DFT results

Compound & Space group & Case & Theory & Result & experiment \\
\hline
(111) LaIn₃ surface & Pm3̄m, cubic & thickness t = 10.9 Å & PBEsol & work function 3.58 eV & - \\
Mo₃CrN₄ & P3̄m1, trigonal & In-for-Cr substitution (In_Cr), 1 of 4 replaced & MACE-MPA-0 (machine-learned potential) & substitutional energy 2.95 eV & - \\
TiO2-II & Pbcn & - & HSEsol & calculated widest gap in the density of states around EF 4.084 eV; calculated gap between the highest occupied and lowest unoccupied levels 4.084 eV & TiO2 (Pbcn): band gap 3.18 eV (powder, nanostructure, valence-loss EELS and UV-VIS diffuse reflectance) \\
(112̄0) NaInSe₂ surface & R3̄m, rhombohedral & thickness t = 4.0 Å & PBEsol & ionisation energy 5.64 eV & - \\